{"compound": "MoReS4", "space_group": "P-3m1", "system": "at 6 GPa", "method": "r2SCAN meta-GGA", "remark": "doubtful", "electronic density of states near the Fermi level (within about 0.4 eV) [states/eV per atom]": 0.397}
{"compound": "Fe2SeTe", "system": "sheet", "method": "DFT (PBEsol)", "largest atomic spin magnetic moment [μ_B]": 1.895}
{"compound": "Rb4CuPBr3", "space_group": "#187", "system": "at 2 GPa", "method": "HSE06 hybrid DFT", "remark": "doubtful: the k-mesh, or the interpolation on it, may be too coarse", "net magnetization [μ_B/atom]": 0.00}
{"compound": "Ta5WC6", "space_group": "C2/m", "method": "r2SCAN meta-GGA", "average volume per atom [A^3/atom]": 11.0}
{"compound": "beta-Ta", "space_group": "#136", "method": "DFT (PBEsol)", "electronic density of states near the Fermi level (within about 0.4 eV) [states/eV per atom]": 0.871}
{"compound": "Ta5Ge3", "space_group": "#140", "system": "-0.5% axial strain in the [110] direction", "experiment": "unstrained Ta5Ge3 (α, tetragonal, I4/mcm): a = 6.6, c = 12.01 Å", "method": "DFT (PBE)", "lattice parameter a [Å]": 6.653, "c-axis length [Å]": 12.12, "mass density [g/cm³]": 13.90, "mean distance to the closest neighbouring atom [Å]": 2.645, "distance from germanium to the closest atom in its first coordination shell [Å]": 2.565, "longest Ge bond length in the first coordination shell [Å]": 3.030}
{"compound": "Sn5SiGe6", "space_group": "#157", "system": "under +4.5% shear between [1-100] and [11-20]", "method": "r2SCAN meta-GGA", "strain energy [meV/atom]": 6.743, "tangential stress [GPa]": 1.812}
{"compound": "SrAl2ZrO6", "space_group": "#155", "method": "rev-vdW-DF2+U", "calculated VBM–CBM gap [eV]": 3.61}
{"compound": "In2GaP3", "space_group": "#156", "method": "B3PW91", "calculated direct band gap [eV]": 1.446}
{"compound": "HfPtSe4", "space_group": "#12", "method": "r2SCAN+D3(BJ)", "lattice parameter a [Å]": 13.48, "lattice parameter b [Å]": 3.720, "c-axis length [Å]": 6.202, "mass density [g/cm³]": 8.061, "mean distance to the closest neighbouring atom [Å]": 2.564, "β angle of the conventional unit cell [deg]": 114.1}
{"compound": "ordered Zr0.25Ti0.75Si", "space_group": "#36", "method": "r2SCAN+rVV10", "electronic density of states near the Fermi level (within about 0.4 eV) [states/eV per atom]": 0.354}
{"compound": "ordered Hg0.5Zn0.5S", "space_group": "#186", "method": "r2SCAN meta-GGA", "average volume per atom [A^3/atom]": 22.7}
{"compound": "B-Ta2O5", "system": "under +4.5% shear between [001] and [010]", "method": "r2SCAN meta-GGA", "mean distance to the closest neighbouring atom [Å]": 1.890, "distance from tantalum to the closest atom in its first coordination shell [Å]": 1.833, "longest Ta bond length in the first coordination shell [Å]": 2.245}
{"compound": "InGa5N6", "space_group": "#8", "method": "DFT (PBE)", "lattice parameter a [Å]": 12.12, "lattice parameter b [Å]": 3.273, "c-axis length [Å]": 7.797, "mass density [g/cm³]": 6.090, "mean distance to the closest neighbouring atom [Å]": 1.978, "β angle of the conventional unit cell [deg]": 105.1}
{"compound": "ordered Mg0.5Hg0.5Te", "space_group": "#160", "method": "DFT (PBEsol)", "remark": "without LO-TO splitting", "maximum zone-center phonon frequency (no LO-TO splitting) [cm^-1]": 243}
{"compound": "Y2InGaO6", "space_group": "#187", "method": "DFT (PBEsol)", "average volume per atom [A^3/atom]": 13.1}
{"compound": "PbSnAs2", "space_group": "#160", "method": "PBE+D3(BJ)", "average volume per atom [A^3/atom]": 33.8}
{"compound": "ZnSiPAs", "space_group": "#160", "system": "-2% (0001) biaxial strain", "method": "vdW-DF-cx", "DOS at E_F [states/eV per atom]": 0.306, "average Fermi velocity [10⁵ m/s]": 4.609, "strain energy [meV/atom]": 7.382, "mean in-plane stress (negative in compression) [GPa]": -2.956}
{"compound": "Ga3PAs2", "space_group": "#156", "system": "(0001) in-plane biaxial strain of +1.5%, no out-of-plane cell relaxation", "method": "HSE06@PBE", "remark": "doubtful: the k-mesh, or the interpolation on it, may be too coarse", "calculated VBM–CBM gap [eV]": 1.02}
{"compound": "Sr2FeO2Br2", "space_group": "#139", "method": "PBE+D3(BJ)", "mass density [g/cm³]": 5.158, "mean distance to the closest neighbouring atom [Å]": 2.463, "lattice parameter a [Å]": 4.058, "c-axis length [Å]": 16.53, "mean Fe-site bond distance (CN = 4) [Å]": 2.029}
{"compound": "TiAl3O6", "space_group": "#146", "method": "MACE-MPA-0 (machine-learned potential)", "compression modulus [GPa]": 215}
{"compound": "GaAlNSb", "space_group": "#156", "method": "LAK", "remark": "doubtful", "average Fermi velocity [10⁵ m/s]": 5.672}
{"compound": "L10 NiFe", "space_group": "#123", "experiment": "NiFe (alloy, Fm-3m): ordered moment 2.6 μB (for Fe, neutron diffuse scattering)", "method": "LAK", "electronic density of states near the Fermi level (within about 0.2 eV) [states/eV per atom]": 0.589, "average Fermi velocity [10⁵ m/s]": 5.258, "spin polarisation near the Fermi level [%]": -59.18, "largest atomic spin magnetic moment [μ_B]": 3.013}
{"compound": "tetragonal Bi2Pd", "method": "DFT (PBEsol)", "compression modulus [GPa]": 67}